Within PET-OMat-S (machine-learned potential), In6TeS12 [R-3, no. 148] (remark: doubtful: it relaxed to a cell whose proportions differ from the given one's by over 8%) is found to have an elastic constant C44 of 11.49 GPa, a Poisson's ratio (Hill average) of 0.308, a longitudinal speed of sound in a polycrystal of 3.113 km/s, a transverse speed of sound in a polycrystal of 1.641 km/s and an elastic Debye temperature of 185.0 K.

SrCoO2 [P3121, no. 152] was studied in MACE-MPA-0 (machine-learned potential), where its elastic constant C44 equals 27.48 GPa, its highest zone-centre vibration of the computed cell equals 525.8 cm⁻¹, its Poisson's ratio (Hill average) equals 0.361, its longitudinal speed of sound in a polycrystal equals 5.023 km/s, its transverse speed of sound in a polycrystal equals 2.345 km/s and its elastic Debye temperature equals 315.3 K.

Within HSE06, Au3N [Pm-3m] is found to have an elastic constant C44 of 15.64 GPa, a Poisson's ratio (Hill average) of 0.381, a longitudinal speed of sound in a polycrystal of 3.367 km/s, a transverse speed of sound in a polycrystal of 1.476 km/s and an elastic Debye temperature of 184.1 K.

RuAl2 [I4/mmm] was studied in r²SCAN, where its elastic constant C44 equals 183.6 GPa, its Poisson's ratio (Hill average) equals 0.202, its longitudinal speed of sound in a polycrystal equals 7.662 km/s, its transverse speed of sound in a polycrystal equals 4.681 km/s and its elastic Debye temperature equals 643.0 K. As measured, RuAl2 (orthorhombic TiSi2 type, Fddd) has a Debye temperature of 520 K (ceramic, from elastic constants, ultrasonic pulse echo).

Within SevenNet-l3i5 (machine-learned potential), Ca2LaBiO6 [R-3, no. 148] is found to have an elastic constant C44 of 50.91 GPa, a Poisson's ratio (Hill average) of 0.277, a longitudinal speed of sound in a polycrystal of 5.540 km/s, a transverse speed of sound in a polycrystal of 3.076 km/s and an elastic Debye temperature of 406.2 K.

Within PET-OMat-S (machine-learned potential), PtAg5 [P-62m, no. 189] is found to have an elastic constant C44 of 25.50 GPa, a Poisson's ratio (Hill average) of 0.372, a longitudinal speed of sound in a polycrystal of 3.536 km/s, a transverse speed of sound in a polycrystal of 1.597 km/s and an elastic Debye temperature of 207.1 K.

Within PET-OMat-S (machine-learned potential), Ca2CuNiGe2 [P-4m2, no. 115] is found to have an elastic constant C44 of 31.08 GPa, a Poisson's ratio (Hill average) of 0.273, a longitudinal speed of sound in a polycrystal of 4.535 km/s, a transverse speed of sound in a polycrystal of 2.532 km/s and an elastic Debye temperature of 309.9 K.

IrRh2Pt [I-4m2] was studied in SevenNet-0 (machine-learned potential), where its elastic constant C44 equals 94.17 GPa, its Poisson's ratio (Hill average) equals 0.388, its longitudinal speed of sound in a polycrystal equals 4.505 km/s, its transverse speed of sound in a polycrystal equals 1.928 km/s and its elastic Debye temperature equals 264.9 K.